DFT results

We ran Boltzmann equation in r²SCAN on Be2BAsSeS (P3m1) (temperature: 300) and found that its mean lattice thermal conductivity in r2SCAN at 300 K is 101.2 W/(m K), its lattice thermal conductivity in its worst direction at 300 K by the Boltzmann equation in r2SCAN is 59.07 W/(m K), its ratio of the best direction's lattice thermal conductivity to the worst's at 300 K by the Boltzmann equation in r2SCAN is 2.07, its mean width of the phonons, as a share of their frequency, at 300 K by the Boltzmann equation in r2SCAN is 0.19 % and its share of the lattice thermal conductivity that is tunnelling between modes at 300 K by the Boltzmann equation in r2SCAN is 0.13 %.

When ordered Rb₀.₂₅K₀.₇₅HgSbTe₂.₅Se₀.₅ (Pm) (temperature: 300) is calculated with Boltzmann equation in r²SCAN, the mean lattice thermal conductivity in r2SCAN at 300 K is 0.24 W/(m K), the lattice thermal conductivity in its worst direction at 300 K by the Boltzmann equation in r2SCAN is 0.20 W/(m K), the ratio of the best direction's lattice thermal conductivity to the worst's at 300 K by the Boltzmann equation in r2SCAN is 1.42, the mean width of the phonons, as a share of their frequency, at 300 K by the Boltzmann equation in r2SCAN is 7.22 % and the share of the lattice thermal conductivity that is tunnelling between modes at 300 K by the Boltzmann equation in r2SCAN is 38.04 %.

When PmCu<sub>2</sub>BS<sub>4</sub> (P3<sub>1</sub>21) (temperature: 300) is calculated with Boltzmann equation in r²SCAN, the mean lattice thermal conductivity in r2SCAN at 300 K is 2.03 W/(m K), the lattice thermal conductivity in its worst direction at 300 K by the Boltzmann equation in r2SCAN is 2.02 W/(m K), the ratio of the best direction's lattice thermal conductivity to the worst's at 300 K by the Boltzmann equation in r2SCAN is 1.01, the mean width of the phonons, as a share of their frequency, in r2SCAN at 300 K is 3.3 % and the share of the lattice thermal conductivity that is tunnelling between modes at 300 K by the Boltzmann equation in r2SCAN is 12.16 %.

When YMgO<sub>2</sub>F (R3m) (temperature: 300) is calculated with Boltzmann equation in r²SCAN, the mean lattice thermal conductivity in r2SCAN at 300 K is 15.2 W/(m K), the lattice thermal conductivity in its worst direction at 300 K by the Boltzmann equation in r2SCAN is 13.64 W/(m K), the ratio of the best direction's lattice thermal conductivity to the worst's at 300 K by the Boltzmann equation in r2SCAN is 1.17, the mean width of the phonons, as a share of their frequency, at 300 K by the Boltzmann equation in r2SCAN is 1.70 % and the share of the lattice thermal conductivity that is tunnelling between modes at 300 K by the Boltzmann equation in r2SCAN is 2.00 %.

When MgCrIrS<sub>4</sub> (Imma) (temperature: 300) is calculated with Boltzmann equation in r²SCAN (remark: without scattering by spins), the mean lattice thermal conductivity in r2SCAN at 300 K is 22.6 W/(m K), the lattice thermal conductivity in its worst direction at 300 K by the Boltzmann equation in r2SCAN is 19.28 W/(m K) and the ratio of the best direction's lattice thermal conductivity to the worst's at 300 K by the Boltzmann equation in r2SCAN is 1.48.

We ran Boltzmann equation in r²SCAN on ZnGa<sub>2</sub>TiN<sub>4</sub> (I-42m) (temperature: 300) and found that its mean lattice thermal conductivity in r2SCAN at 300 K is 60.0 W/(m K), its lattice thermal conductivity in its worst direction at 300 K by the Boltzmann equation in r2SCAN is 59.26 W/(m K), its ratio of the best direction's lattice thermal conductivity to the worst's at 300 K by the Boltzmann equation in r2SCAN is 1.02, its mean width of the phonons, as a share of their frequency, at 300 K by the Boltzmann equation in r2SCAN is 0.56 % and its share of the lattice thermal conductivity that is tunnelling between modes at 300 K by the Boltzmann equation in r2SCAN is 0.27 %.

We ran Boltzmann equation in r²SCAN on CrMoN<sub>4</sub> (Pmmn) (temperature: 300) and found that its mean lattice thermal conductivity in r2SCAN at 300 K is 99.9 W/(m K), its lattice thermal conductivity in its worst direction at 300 K by the Boltzmann equation in r2SCAN is 82.94 W/(m K), its ratio of the best direction's lattice thermal conductivity to the worst's at 300 K by the Boltzmann equation in r2SCAN is 1.35, its mean width of the phonons, as a share of their frequency, at 300 K by the Boltzmann equation in r2SCAN is 0.24 % and its share of the lattice thermal conductivity that is tunnelling between modes at 300 K by the Boltzmann equation in r2SCAN is 0.15 %.

When MgZn2O3 (Cmc21) (temperature: 300) is calculated with Boltzmann equation in r²SCAN, the mean lattice thermal conductivity in r2SCAN at 300 K is 26.5 W/(m K), the lattice thermal conductivity in its worst direction at 300 K by the Boltzmann equation in r2SCAN is 24.40 W/(m K), the ratio of the best direction's lattice thermal conductivity to the worst's at 300 K by the Boltzmann equation in r2SCAN is 1.24, the mean width of the phonons, as a share of their frequency, at 300 K by the Boltzmann equation in r2SCAN is 0.96 % and the share of the lattice thermal conductivity that is tunnelling between modes at 300 K by the Boltzmann equation in r2SCAN is 0.79 %.

As measured, MgO (Fm-3m) has a thermal conductivity of 60 W/(m K) (295 K). We ran Boltzmann equation in r²SCAN on MgO (P6<sub>3</sub>/mmc) (temperature: 300) and found that its mean lattice thermal conductivity in r2SCAN at 300 K is 25.2 W/(m K), its lattice thermal conductivity in its worst direction at 300 K by the Boltzmann equation in r2SCAN is 20.05 W/(m K), its ratio of the best direction's lattice thermal conductivity to the worst's at 300 K by the Boltzmann equation in r2SCAN is 1.38, its mean width of the phonons, as a share of their frequency, at 300 K by the Boltzmann equation in r2SCAN is 0.80 % and its share of the lattice thermal conductivity that is tunnelling between modes at 300 K by the Boltzmann equation in r2SCAN is 4.45 %.

We ran Boltzmann equation in r²SCAN on Cs<sub>5</sub>SiBiAs<sub>2</sub> (P2<sub>1</sub>/m) (temperature: 300) and found that its mean lattice thermal conductivity in r2SCAN at 300 K is 0.20 W/(m K), its lattice thermal conductivity in its worst direction at 300 K by the Boltzmann equation in r2SCAN is 0.15 W/(m K), its ratio of the best direction's lattice thermal conductivity to the worst's at 300 K by the Boltzmann equation in r2SCAN is 1.79, its mean width of the phonons, as a share of their frequency, at 300 K by the Boltzmann equation in r2SCAN is 7.05 % and its share of the lattice thermal conductivity that is tunnelling between modes at 300 K by the Boltzmann equation in r2SCAN is 49.78 %.

We ran Boltzmann equation in r²SCAN on K4Zn7Sn6Sb10 (R3c) (temperature: 300) and found that its mean lattice thermal conductivity in r2SCAN at 300 K is 0.47 W/(m K), its lattice thermal conductivity in its worst direction at 300 K by the Boltzmann equation in r2SCAN is 0.47 W/(m K), its ratio of the best direction's lattice thermal conductivity to the worst's at 300 K by the Boltzmann equation in r2SCAN is 1.01, its mean width of the phonons, as a share of their frequency, at 300 K by the Boltzmann equation in r2SCAN is 6.40 % and its share of the lattice thermal conductivity that is tunnelling between modes at 300 K by the Boltzmann equation in r2SCAN is 31.00 %.

When ZnBeTe<sub>2</sub> (P-4m2) (temperature: 300) is calculated with Boltzmann equation in r²SCAN, the mean lattice thermal conductivity in r2SCAN at 300 K is 20.1 W/(m K), the lattice thermal conductivity in its worst direction at 300 K by the Boltzmann equation in r2SCAN is 17.71 W/(m K), the ratio of the best direction's lattice thermal conductivity to the worst's at 300 K by the Boltzmann equation in r2SCAN is 1.20, the mean width of the phonons, as a share of their frequency, at 300 K by the Boltzmann equation in r2SCAN is 0.50 % and the share of the lattice thermal conductivity that is tunnelling between modes at 300 K by the Boltzmann equation in r2SCAN is 0.00 %.

We ran Boltzmann equation in r²SCAN on ScSe<sub>2</sub> (C2/m) (temperature: 300) and found that its mean lattice thermal conductivity in r2SCAN at 300 K is 4.8 W/(m K), its lattice thermal conductivity in its worst direction at 300 K by the Boltzmann equation in r2SCAN is 4.34 W/(m K), its ratio of the best direction's lattice thermal conductivity to the worst's at 300 K by the Boltzmann equation in r2SCAN is 1.24, its mean width of the phonons, as a share of their frequency, at 300 K by the Boltzmann equation in r2SCAN is 1.87 % and its share of the lattice thermal conductivity that is tunnelling between modes at 300 K by the Boltzmann equation in r2SCAN is 2.87 %.

When ErWB4 (Pbam) (temperature: 300) is calculated with Boltzmann equation in r²SCAN, the mean lattice thermal conductivity in r2SCAN at 300 K is 36.0 W/(m K), the lattice thermal conductivity in its worst direction at 300 K by the Boltzmann equation in r2SCAN is 31.10 W/(m K), the ratio of the best direction's lattice thermal conductivity to the worst's at 300 K by the Boltzmann equation in r2SCAN is 1.33, the mean width of the phonons, as a share of their frequency, at 300 K by the Boltzmann equation in r2SCAN is 0.35 % and the share of the lattice thermal conductivity that is tunnelling between modes at 300 K by the Boltzmann equation in r2SCAN is 0.79 %.

When BePt<sub>2</sub>S<sub>3</sub> (I-4m2) (temperature: 300) is calculated with Boltzmann equation in r²SCAN, the mean lattice thermal conductivity in r2SCAN at 300 K is 52.0 W/(m K), the lattice thermal conductivity in its worst direction at 300 K by the Boltzmann equation in r2SCAN is 25.03 W/(m K), the ratio of the best direction's lattice thermal conductivity to the worst's at 300 K by the Boltzmann equation in r2SCAN is 2.62, the mean width of the phonons, as a share of their frequency, at 300 K by the Boltzmann equation in r2SCAN is 0.31 % and the share of the lattice thermal conductivity that is tunnelling between modes at 300 K by the Boltzmann equation in r2SCAN is 0.07 %.

When NaLuO<sub>2</sub> (R-3m) (temperature: 300) is calculated with Boltzmann equation in r²SCAN, the mean lattice thermal conductivity in r2SCAN at 300 K is 10.9 W/(m K), the lattice thermal conductivity in its worst direction at 300 K by the Boltzmann equation in r2SCAN is 5.06 W/(m K), the ratio of the best direction's lattice thermal conductivity to the worst's at 300 K by the Boltzmann equation in r2SCAN is 2.73, the mean width of the phonons, as a share of their frequency, at 300 K by the Boltzmann equation in r2SCAN is 2.41 % and the share of the lattice thermal conductivity that is tunnelling between modes at 300 K by the Boltzmann equation in r2SCAN is 1.54 %.

When Al0.5Ga0.5As (alloy, F-43m) is measured, the thermal conductivity is 11 W/(m K) (alloy). We ran Boltzmann equation in r²SCAN on CuAu-ordered GaAlAs<sub>2</sub> (P-4m2) (temperature: 300) and found that its mean lattice thermal conductivity in r2SCAN at 300 K is 43.4 W/(m K), its lattice thermal conductivity in its worst direction at 300 K by the Boltzmann equation in r2SCAN is 38.89 W/(m K), its ratio of the best direction's lattice thermal conductivity to the worst's at 300 K by the Boltzmann equation in r2SCAN is 1.17, its mean width of the phonons, as a share of their frequency, at 300 K by the Boltzmann equation in r2SCAN is 0.30 % and its share of the lattice thermal conductivity that is tunnelling between modes at 300 K by the Boltzmann equation in r2SCAN is 0.00 %.

Measurements on TaFeSb (F-43m) find a thermal conductivity of 8.8 W/(m K) (polycrystal, 295 K, laser flash). When half-Heusler TaFeSb (F-43m) (temperature: 300) is calculated with Boltzmann equation in r²SCAN, the mean lattice thermal conductivity in r2SCAN at 300 K is 31.01 W/(m K), the lattice thermal conductivity in its worst direction at 300 K by the Boltzmann equation in r2SCAN is 31.01 W/(m K), the ratio of the best direction's lattice thermal conductivity to the worst's at 300 K by the Boltzmann equation in r2SCAN is 1.00, the mean width of the phonons, as a share of their frequency, at 300 K by the Boltzmann equation in r2SCAN is 0.40 % and the share of the lattice thermal conductivity that is tunnelling between modes at 300 K by the Boltzmann equation in r2SCAN is 0.25 %.

We ran Boltzmann equation in r²SCAN on Fe<sub>7</sub>Ga<sub>4</sub>Al<sub>20</sub> (Pm-3) (temperature: 300) and found that its mean lattice thermal conductivity in r2SCAN at 300 K is 1.54 W/(m K), its lattice thermal conductivity in its worst direction at 300 K by the Boltzmann equation in r2SCAN is 1.54 W/(m K), its ratio of the best direction's lattice thermal conductivity to the worst's at 300 K by the Boltzmann equation in r2SCAN is 1.00, its mean width of the phonons, as a share of their frequency, at 300 K by the Boltzmann equation in r2SCAN is 3.84 % and its share of the lattice thermal conductivity that is tunnelling between modes at 300 K by the Boltzmann equation in r2SCAN is 40.59 %.

We ran Boltzmann equation in r²SCAN on Ag<sub>2</sub>PbO<sub>2</sub> (C2/c) (temperature: 300) and found that its mean lattice thermal conductivity in r2SCAN at 300 K is 2.36 W/(m K), its lattice thermal conductivity in its worst direction at 300 K by the Boltzmann equation in r2SCAN is 1.73 W/(m K), its ratio of the best direction's lattice thermal conductivity to the worst's at 300 K by the Boltzmann equation in r2SCAN is 1.76, its mean width of the phonons, as a share of their frequency, at 300 K by the Boltzmann equation in r2SCAN is 2.37 % and its share of the lattice thermal conductivity that is tunnelling between modes at 300 K by the Boltzmann equation in r2SCAN is 7.15 %.

When Sm3VO7 (P21/c) (temperature: 300) is calculated with Boltzmann equation in r²SCAN, the mean lattice thermal conductivity in r2SCAN at 300 K is 2.67 W/(m K), the lattice thermal conductivity in its worst direction at 300 K by the Boltzmann equation in r2SCAN is 2.10 W/(m K), the ratio of the best direction's lattice thermal conductivity to the worst's at 300 K by the Boltzmann equation in r2SCAN is 1.57, the mean width of the phonons, as a share of their frequency, in r2SCAN at 300 K is 2.4 % and the share of the lattice thermal conductivity that is tunnelling between modes at 300 K by the Boltzmann equation in r2SCAN is 17.57 %.

We ran Boltzmann equation in r²SCAN on Cs<sub>2</sub>GeSi (I-4c2) (temperature: 300) and found that its mean lattice thermal conductivity in r2SCAN at 300 K is 0.31 W/(m K), its lattice thermal conductivity in its worst direction at 300 K by the Boltzmann equation in r2SCAN is 0.28 W/(m K), its ratio of the best direction's lattice thermal conductivity to the worst's at 300 K by the Boltzmann equation in r2SCAN is 1.15, its mean width of the phonons, as a share of their frequency, at 300 K by the Boltzmann equation in r2SCAN is 6.30 % and its share of the lattice thermal conductivity that is tunnelling between modes at 300 K by the Boltzmann equation in r2SCAN is 39.00 %.

When Cs<sub>4</sub>Zn<sub>2</sub>PbSn (Pmmn) (temperature: 300) is calculated with Boltzmann equation in r²SCAN, the mean lattice thermal conductivity in r2SCAN at 300 K is 0.40 W/(m K), the lattice thermal conductivity in its worst direction at 300 K by the Boltzmann equation in r2SCAN is 0.34 W/(m K), the ratio of the best direction's lattice thermal conductivity to the worst's at 300 K by the Boltzmann equation in r2SCAN is 1.34, the mean width of the phonons, as a share of their frequency, at 300 K by the Boltzmann equation in r2SCAN is 5.30 % and the share of the lattice thermal conductivity that is tunnelling between modes at 300 K by the Boltzmann equation in r2SCAN is 21.00 %.

In the lab, HfSiO4 (I41/amd) shows a thermal conductivity of 11 W/(m K) (polycrystal, 295 K). When zircon-type HfSiO<sub>4</sub> (temperature: 300) is calculated with Boltzmann equation in r²SCAN, the mean lattice thermal conductivity in r2SCAN at 300 K is 20.3 W/(m K), the lattice thermal conductivity in its worst direction at 300 K by the Boltzmann equation in r2SCAN is 19.31 W/(m K), the ratio of the best direction's lattice thermal conductivity to the worst's at 300 K by the Boltzmann equation in r2SCAN is 1.15, the mean width of the phonons, as a share of their frequency, at 300 K by the Boltzmann equation in r2SCAN is 1.00 % and the share of the lattice thermal conductivity that is tunnelling between modes at 300 K by the Boltzmann equation in r2SCAN is 1.60 %.

We ran Boltzmann equation in r²SCAN on Ta<sub>2</sub>V<sub>4</sub>O<sub>9</sub> (P-3c1) (temperature: 300) (remark: without scattering by spins) and found that its mean lattice thermal conductivity in r2SCAN at 300 K is 10.1 W/(m K), its lattice thermal conductivity in its worst direction at 300 K by the Boltzmann equation in r2SCAN is 9.75 W/(m K) and its ratio of the best direction's lattice thermal conductivity to the worst's at 300 K by the Boltzmann equation in r2SCAN is 1.06.

When Ca<sub>2</sub>Se<sub>7</sub>O<sub>16</sub> (P1) (temperature: 300) is calculated with Boltzmann equation in r²SCAN, the mean lattice thermal conductivity in r2SCAN at 300 K is 0.69 W/(m K), the lattice thermal conductivity in its worst direction at 300 K by the Boltzmann equation in r2SCAN is 0.53 W/(m K), the ratio of the best direction's lattice thermal conductivity to the worst's at 300 K by the Boltzmann equation in r2SCAN is 1.49, the mean width of the phonons, as a share of their frequency, at 300 K by the Boltzmann equation in r2SCAN is 5.62 % and the share of the lattice thermal conductivity that is tunnelling between modes at 300 K by the Boltzmann equation in r2SCAN is 49.92 %.